Compound & Space group & System & Theory & Remark & Result & measured \\
\hline
perovskite NdO3Rh & Pnma, #62 & - & DFT-HSE06 & 4f levels left out & calculated min. direct gap 2.27 eV; calculated fundamental gap including spin–orbit effects 2.25 eV & - \\
monoclinic AlGeLaS5 & P21/c, #14 & - & r2SCAN+rVV10 & - & calculated min. direct gap 2.37 eV & - \\
tetragonal BaS2 & I4/mcm, #140 & - & HSEsol & - & calculated min. direct gap 2.49 eV; calculated fundamental gap including spin–orbit effects 2.14 eV; D_calc 4.19 g/cm^3; ΔE vs. competing phases 30 meV/atom & BaS2 (C2/c): band gap = 2.72 eV (nanostructure, diffuse reflectance); BaS2 (YbS2 type, C2/c): density = 3.84 g/cm³ (single crystal, X-ray density, X-ray diffraction) \\
Ba2Y2S5 & C2/m & - & DFT-r2SCAN & - & calculated min. direct gap 1.99 eV & - \\
tetragonal Bi2OS2 & P4/nmm, #129 & - & DFT-HSE06 & - & calculated min. direct gap 1.30 eV & optical gap = 0.99 eV (from a Tauc plot that assumes a direct transition, at an unstated temperature, by diffuse reflectance, on a powder) \\
double perovskite Cl6Cs2InSb & - & - & DFT-r2SCAN & - & calculated min. direct gap 0.75 eV; calculated fundamental gap including spin–orbit effects 0.37 eV & - \\
orthorhombic Cs2NbRbSe4 & P212121, #19 & - & HSEsol & - & calculated min. direct gap 2.89 eV; calculated fundamental gap including spin–orbit effects 2.86 eV; D_calc 4.24 g/cm^3; ΔE vs. competing phases 0 meV/atom & - \\
orthorhombic AlN5Sc4 & Pmn21, #31 & - & DFT-r2SCAN & - & calculated min. direct gap 0.44 eV & - \\
hexagonal CO3Sr & P62, #171 & - & DFT-HSE06 & - & calculated min. direct gap 5.50 eV; calculated fundamental gap including spin–orbit effects 5.49 eV & - \\
monoclinic Al3O6Y & C2/c, #15 & spin-unpolarized & DFT-r2SCAN & - & calculated min. direct gap 5.53 eV & - \\
Zn2GaAlSb2Se2 & P21 & - & DFT-HSE06 & - & calculated min. direct gap 1.92 eV & - \\
cubic AgI & Fm-3m, #225 & - & DFT-r2SCAN & - & calculated min. direct gap 3.03 eV & AgI (P63mc): band gap = 2.8 eV \\
dolomite (C2CaMgO6) & - & - & DFT-HSE06 & - & calculated min. direct gap 7.68 eV & - \\
monoclinic Hf3N5Sc & Cm, #8 & spin-unpolarized & DFT-r2SCAN & - & calculated min. direct gap 1.58 eV & - \\
CuNbO3 & C2/m & - & DFT-HSE06 & - & calculated min. direct gap 2.26 eV; calculated fundamental gap including spin–orbit effects 2.23 eV & smallest direct gap = 2.09 eV (powder, diffuse reflectance), optical gap = 2.0 eV (at an unstated temperature) \\
trigonal Ca2O5Y2 & P-3m1, #164 & - & DFT-r2SCAN & - & calculated min. direct gap 4.48 eV & - \\
CuGe2O5 & I4/mcm & - & DFT-r2SCAN & - & calculated min. direct gap 1.49 eV & - \\
trigonal GeMnO5Sr & P-3m1, #164 & - & r2SCAN+U & - & calculated min. direct gap 1.46 eV & - \\
triclinic Cd12Na2S13Se2 & P1, #1 & - & DFT-HSE06 & - & calculated min. direct gap 1.31 eV; calculated fundamental gap including spin–orbit effects 1.31 eV & - \\
orthorhombic BrMnN & Pmmn, #59 & - & DFT-HSE06 & - & calculated min. direct gap 0.80 eV & - \\
monoclinic Al3Cu2GaP2Se4 & C2, #5 & - & DFT-HSE06 & - & calculated min. direct gap 1.88 eV & - \\
monoclinic B2N2Se & P21, #4 & - & DFT-HSE06 & - & calculated min. direct gap 2.35 eV & - \\
rhombohedral Ga2Na2Te3 & R32, #155 & - & r2SCANh & - & calculated min. direct gap 2.25 eV; calculated fundamental gap including spin–orbit effects 2.06 eV; D_calc 4.44 g/cm^3; ΔE vs. competing phases 29 meV/atom & - \\
Cu2Se & P21/c & no spin & r2SCAN+rVV10 & - & calculated min. direct gap 0.39 eV & Cu2Se (fluorite, Fm-3m): band gap = 1.2 eV (300 K, direct, uncertain) \\